First-principles data

Compound & Space group & System & Method & Remark & Volume [Å³/atom] & measured \\
\hline
Y8Te3 & R-3m & 2 GPa & DFT (PBEsol) & - & 29.3 & - \\
Co2PtAl4 & R-3m & ordered, space group R-3m, 50% unlike pairs & r2SCAN meta-GGA & - & 13.6 & - \\
SrPtPb & P213 & - & PET-OMAD-S (machine-learned potential) & - & 29.4 & - \\
Ca5MgTe5S & Cm & +1.5% biaxial strain in the (100) plane & r2SCAN meta-GGA & - & 30.7 & - \\
MnS2 & P-3m1 & biaxially strained by +1.2% in the (0001) plane & rev-vdW-DF2 & - & 17.2 & unstrained MnS2 (Pa-3): volume = 18.76 Å³/atom (diffraction) \\
Rh3NiAl6 & Amm2 & - & r2SCAN meta-GGA & - & 13.4 & - \\
RuSn8 & P-62m & - & HSE06 hybrid DFT & - & 25.3 & - \\
WPtS4 & P2/m & - & rev-vdW-DF2 & - & 18.9 & - \\
InGa3AlSb5 & Cm & +3% uniaxial strain along [1-100] & r2SCAN meta-GGA & - & 30.7 & - \\
CuCdGe2As4 & I-4 & biaxially strained by -2.4% in the (001) plane & DFT (PBEsol) & - & 22.6 & - \\
Al & P6/mmm & - & SCAN+rVV10 & - & 16.9 & Al (Fm-3m): volume = 16.41 Å³/atom (diffraction) \\
Cu3AsSe4 & P-43m & -2% axial strain in the [001] direction & r2SCAN meta-GGA & - & 21.4 & - \\
ordered IrPSe0.75S0.25 & R3 & - & HSE06 hybrid DFT & - & 16.0 & - \\
SrAg4 & I4/mmm & biaxially strained by -1.6% in the (100) plane & PET-MAD-S 1.6 (machine-learned potential) & - & 22.9 & - \\
Ca3RhCu & P21/m & biaxially strained by -1.6% in the (100) plane & MACE-MPA-0 (machine-learned potential) & - & 25.0 & - \\
C8H6O4 & P-1 & at 2 GPa & r²SCAN+D3(BJ) & - & 8.4 & C8H6O4 (P-1) at ambient pressure: volume = 9.85 Å³/atom (298 K, diffraction) \\
Ti2CoCuAl4 & R-3m & - & SevenNet-l3i5 (machine-learned potential) & - & 14.0 & - \\
ordered ZrRhSb0.75As0.25 & P-43m & - & DFT (PBEsol) & - & 19.9 & - \\
TiFe4Ir & F-43m & -2.4% axial strain in the [001] direction & r2SCAN meta-GGA & doubtful & 12.8 & - \\
AgCuZn4 & C2/m & biaxially strained by -1.5% in the (100) plane & HSE06 hybrid DFT & doubtful: it relaxed to a cell whose proportions differ from the given one's by over 8% & 14.4 & - \\
CoCu & P-3m1 & 5 GPa & EAM (force field) & - & 11.1 & - \\
VNb2Mn3 & I4/mmm & - & MACE-MPA-0 (machine-learned potential) & - & 13.7 & - \\
Sc2IrCu & Fm-3m & - & HSE06 hybrid DFT & - & 16.8 & - \\
ScNi4Zn & F-43m & - & r2SCAN meta-GGA & - & 12.5 & - \\